Computed values

## triclinic C8H6N2O2Te4 (space group P-1, #2), ε_biax = -1.5% in the (010) plane
r²SCAN-L results
mean density of states in a window of roughly ±0.4 eV centred on E_F: 0.094 states/eV per atom

## trigonal Nb6C5N (space group P-31m, #162)
GGA-PBEsol results
mean density of states in a window of roughly ±0.4 eV centred on E_F: 0.426 states/eV per atom

## tetragonal Co3PtNi2 (space group I4_1/amd, #141), ε_biax = +2.4% in the (001) plane
GGA-PBEsol results
mean density of states in a window of roughly ±0.4 eV centred on E_F: 1.177 states/eV per atom
degree of spin polarisation around E_F: -63.46 %
maximum spin magnetic moment on a single atom: 1.757 μB
energy difference ΔE with respect to the unstrained lattice: 10.02 meV per atom
⟨σ_∥⟩ (tension positive): 5.770 GPa

## Sc3Ni2Cu (space group P-3m1)
GGA-PBEsol results
mean density of states in a window of roughly ±0.4 eV centred on E_F: 0.714 states/eV per atom
G_Hill: 45.69 GPa
Young's modulus (Voigt–Reuss–Hill average): 120.7 GPa
single-crystal elastic constant C11: 175.5 GPa
single-crystal elastic constant C12: 83.21 GPa
single-crystal elastic constant C13: 77.79 GPa

## trigonal IrGe4 (space group P3_121, #152), biaxially strained by -4.5% in the (0001) plane, cell otherwise fixed
GGA-PBEsol results
mean density of states in a window of roughly ±0.4 eV centred on E_F: 0.251 states/eV per atom
energy difference ΔE with respect to the unstrained lattice: 71.03 meV per atom
⟨σ_∥⟩ (tension positive): -16.09 GPa

## tetragonal lanthanum diantimonide (LaSb2) (space group P4/nmm, #129)
PBEsol+U results
mean density of states in a window of roughly ±0.4 eV centred on E_F: 0.712 states/eV per atom

## trigonal ZrSnPt3Se10 (space group P3m1, #156), ε_biax = +1.6% in the (0001) plane
GFN1-xTB (tight binding) results
remark: doubtful: it relaxed to a cell whose proportions differ from the given one's by over 8%
mean density of states in a window of roughly ±0.4 eV centred on E_F: 0.569 states/eV per atom
energy difference ΔE with respect to the unstrained lattice: 2.753 meV per atom
⟨σ_∥⟩ (tension positive): 1.458 GPa

## triclinic C6H12AgN2O8 (space group P-1, #2), under 4 GPa
r²SCAN+SOC results
remark: doubtful: the average over energy may be far from the value at the Fermi level itself, and can even change the other way
mean density of states in a window of roughly ±0.4 eV centred on E_F: 0.097 states/eV per atom

## rhombohedral OsTlI6 (space group R-3m, #166)
r2SCAN meta-GGA results
mean density of states in a window of roughly ±0.4 eV centred on E_F: 0.558 states/eV per atom
maximum spin magnetic moment on a single atom: 0.832 μB

## tetragonal PuIn3 (space group P4/mmm, #123), ε_biax = +2.4% in the (001) plane
MS0 results
remark: not the ground state
mean density of states in a window of roughly ±0.4 eV centred on E_F: 1.992 states/eV per atom
maximum spin magnetic moment on a single atom: 5.362 μB

## monoclinic La8P4Se2S (space group C2/m, #12), -2.4% strain applied along the [010] axis
HSE12+SOC results
mean density of states in a window of roughly ±0.4 eV centred on E_F: 0.362 states/eV per atom

## rhombohedral LaAu2Sn (space group R-3m, #166), with the lattice vectors of UAu2Sn
r2SCAN meta-GGA results
mean density of states in a window of roughly ±0.4 eV centred on E_F: 0.348 states/eV per atom

## tetragonal URh2Si2 (space group I4/mmm, #139)
GGA-PBEsol results
mean density of states in a window of roughly ±0.4 eV centred on E_F: 1.447 states/eV per atom
maximum spin magnetic moment on a single atom: 1.632 μB
measured: ordered moment = 1.96 μB (powder, for U, 4.2 K, neutron diffraction)

## triclinic Sc2Ta2BC2 (space group P1, #1), with the lattice vectors of Sc2Mo2BC2
HSE03 results
mean density of states in a window of roughly ±0.4 eV centred on E_F: 0.349 states/eV per atom

## tetragonal ZrRuFeSn (space group P4/nmm, #129)
GGA-PBEsol results
mean density of states in a window of roughly ±0.4 eV centred on E_F: 0.363 states/eV per atom
energy per atom referenced to the F-43m atomic arrangement: -10.54 meV per atom

## triclinic Au4Ag3CdIn (space group P-1, #2), P-1 atomic arrangement with 100% mixed pairs
GGA-PBEsol results
mean density of states in a window of roughly ±0.4 eV centred on E_F: 0.281 states/eV per atom
energy per atom referenced to the Cm atomic arrangement: -1.053 meV per atom

## cubic MoPd12 (space group Im-3, #204)
r²SCAN-L results
mean density of states in a window of roughly ±0.4 eV centred on E_F: 1.231 states/eV per atom

## monoclinic MnAu8Cu2 (space group C2/m, #12), ε_biax = -0.75% in the (100) plane
HSEsol results
mean density of states in a window of roughly ±0.4 eV centred on E_F: 0.236 states/eV per atom
degree of spin polarisation around E_F: -2.92 %
maximum spin magnetic moment on a single atom: 4.484 μB

## tetragonal Ta2WFe (space group P4/mmm, #123), AFM stacking of FM (100) layers
r²SCAN-L results
mean density of states in a window of roughly ±0.4 eV centred on E_F: 0.734 states/eV per atom
maximum spin magnetic moment on a single atom: 0.932 μB

## trigonal Ti3Mn8Al (space group P3m1, #156)
vdW-DF3-opt1 results
mean density of states in a window of roughly ±0.4 eV centred on E_F: 1.150 states/eV per atom

## tetragonal In3Al2B2N7 (space group I4mm, #107), under 6 GPa
r2SCAN meta-GGA results
mean density of states in a window of roughly ±0.4 eV centred on E_F: 0.099 states/eV per atom

## trigonal NbSeS (space group P-3m1, #164), P-3m1 atomic arrangement with 25% mixed pairs
rev-vdW-DF2 results
mean density of states in a window of roughly ±0.4 eV centred on E_F: 0.537 states/eV per atom

## rhombohedral Ge6NbTe8 (space group R-3, #148)
DFT-LDA results
mean density of states in a window of roughly ±0.4 eV centred on E_F: 0.463 states/eV per atom

## TaW3Mo4Ru4Pt4 (space group Immm)
MVS results
mean density of states in a window of roughly ±0.4 eV centred on E_F: 0.614 states/eV per atom

## orthorhombic In2Au4SbBi (space group F222, #22)
r2SCAN meta-GGA results
remark: doubtful
mean density of states in a window of roughly ±0.4 eV centred on E_F: 0.386 states/eV per atom

## trigonal Pd2AuTe6 (space group P-31m, #162), P-31m atomic arrangement with 67% mixed pairs
HSE06 hybrid DFT results
mean density of states in a window of roughly ±0.4 eV centred on E_F: 0.430 states/eV per atom

## tetragonal Y2Pd12BiAs (space group I4/mmm, #139)
r2SCAN meta-GGA results
mean density of states in a window of roughly ±0.4 eV centred on E_F: 0.464 states/eV per atom

## cubic Pt7Ni (space group Fm-3m, #225), spin polarisation off
DFT-LDA results
mean density of states in a window of roughly ±0.4 eV centred on E_F: 1.655 states/eV per atom

## monoclinic Co6HfZr2Si6 (space group C2/m, #12), under +1.8% shear between [010] and [001]
r2SCAN meta-GGA results
mean density of states in a window of roughly ±0.4 eV centred on E_F: 0.498 states/eV per atom
energy difference ΔE with respect to the unstrained lattice: 1.968 meV per atom
shear stress component: 2.669 GPa

## tetragonal Pb3V2O7 (space group I4/mmm, #139)
SOGGA11 results
mean density of states in a window of roughly ±0.4 eV centred on E_F: 0.410 states/eV per atom
degree of spin polarisation around E_F: 20.85 %
maximum spin magnetic moment on a single atom: 0.418 μB

## InGa6N4As3 (space group R3m)
HSE06 hybrid DFT results
mean density of states in a window of roughly ±0.4 eV centred on E_F: 0.071 states/eV per atom

## rhombohedral BAl6P6Sb (space group R3m, #160)
GGA-PBEsol results
mean density of states in a window of roughly ±0.4 eV centred on E_F: 0.105 states/eV per atom